First-principles data

We ran r2SCAN meta-GGA on scandium digermanide (ScGe2) [Cmcm, orthorhombic] (under biaxial strain of -2.4% in the (001) plane) and found that its density of electronic states g(E) within roughly 0.2 eV on either side of the Fermi level is 0.351 states/eV per atom, its E_strain is 11.26 meV per atom and its mean in-plane stress (negative in compression) is -4.314 GPa.
We ran r2SCAN meta-GGA on Hf8V [I4/mmm, tetragonal] and found that its density of electronic states g(E) within roughly 0.2 eV on either side of the Fermi level is 1.562 states/eV per atom.
We ran GFN1-xTB (tight binding) on NbMoS4 [R3m, rhombohedral] (pressure: 1.5 GPa) (remark: doubtful: it relaxed to a cell whose proportions differ from the given one's by over 8%) and found that its density of electronic states g(E) within roughly 0.2 eV on either side of the Fermi level is 0.737 states/eV per atom.
When Pd5PbAs [P4/mmm, tetragonal] (under biaxial strain of -1.6% in the (001) plane) is calculated with DFT (PBEsol) (remark: doubtful), the density of electronic states g(E) within roughly 0.2 eV on either side of the Fermi level is 0.371 states/eV per atom and the E_strain is 5.693 meV per atom.
We ran rVV10 on CuFeSb [P4/nmm, tetragonal] and found that its density of electronic states g(E) within roughly 0.2 eV on either side of the Fermi level is 0.473 states/eV per atom, its spin polarization around the Fermi energy is -6.57 %, its Voigt–Reuss–Hill shear modulus is 41.82 GPa, its E_Hill is 109.4 GPa, its elastic constant C11 is 137.2 GPa and its elastic constant C12 is 83.37 GPa.
When RuCo4Al5 [P4/mmm, tetragonal] is calculated with r2SCAN+SOC, the density of electronic states g(E) within roughly 0.2 eV on either side of the Fermi level is 0.306 states/eV per atom.
We ran DFT (PBEsol) on Ta3Fe [Pm-3n, cubic] and found that its density of electronic states g(E) within roughly 0.2 eV on either side of the Fermi level is 0.729 states/eV per atom, its Voigt–Reuss–Hill shear modulus is 99.69 GPa, its E_Hill is 261.6 GPa, its elastic constant C11 is 458.3 GPa, its elastic constant C12 is 118.7 GPa and its elastic constant C44 is 68.73 GPa.
When Ag5Pd3Al [Imm2, orthorhombic] (under biaxial strain of -1.2% in the (010) plane) is calculated with DFT (PBEsol), the density of electronic states g(E) within roughly 0.2 eV on either side of the Fermi level is 0.293 states/eV per atom, the E_strain is 2.964 meV per atom and the mean in-plane stress (negative in compression) is -2.330 GPa.
When In3Se4 [R-3m] is calculated with HSE06+D3(BJ), the density of electronic states g(E) within roughly 0.2 eV on either side of the Fermi level is 0.147 states/eV per atom.
Experiment gives FeAl (Pm-3m) an ordered moment of 0 μB (for Fe). When B2 iron monoaluminide is calculated with r2SCAN meta-GGA (remark: doubtful: the cell's symmetry or starting geometry may have kept it from a lower structure), the density of electronic states g(E) within roughly 0.2 eV on either side of the Fermi level is 1.393 states/eV per atom, the average band velocity magnitude at EF is 2.920 10⁵ m/s, the spin polarization around the Fermi energy is -76.49 % and the maximum site-projected spin moment is 2.186 μB.
We ran r2SCAN+D3(BJ) on TiPtTe4 [P2/m, monoclinic] (pressure: 6 GPa) and found that its density of electronic states g(E) within roughly 0.2 eV on either side of the Fermi level is 0.523 states/eV per atom.
We ran DFT-LDA on CuAuSn [I4/mmm, tetragonal] and found that its density of electronic states g(E) within roughly 0.2 eV on either side of the Fermi level is 0.283 states/eV per atom.
When VFeIrNi [Pmmm, orthorhombic] (under biaxial strain of +0.5% in the (001) plane) is calculated with HLE17 (remark: doubtful), the density of electronic states g(E) within roughly 0.2 eV on either side of the Fermi level is 0.665 states/eV per atom, the average band velocity magnitude at EF is 3.893 10⁵ m/s, the spin polarization around the Fermi energy is -55.98 % and the maximum site-projected spin moment is 2.871 μB.
When TaNbAgCo3 [R3m, rhombohedral] is calculated with DFT-LDA (remark: doubtful: the average over energy may be far from the value at the Fermi level itself, and can even change the other way), the density of electronic states g(E) within roughly 0.2 eV on either side of the Fermi level is 1.244 states/eV per atom.
When zinc(II) selenide (ZnSe) [P63/mmc, hexagonal] is calculated with r2SCAN meta-GGA, the density of electronic states g(E) within roughly 0.2 eV on either side of the Fermi level is 0.073 states/eV per atom and the relative energy (rocksalt phase = 0) is 13.35 meV per atom.
When In3GaAs4 [I4/mmm, tetragonal] (pressure: 1.5 GPa) is calculated with HSE06 hybrid DFT, the density of electronic states g(E) within roughly 0.2 eV on either side of the Fermi level is 0.500 states/eV per atom.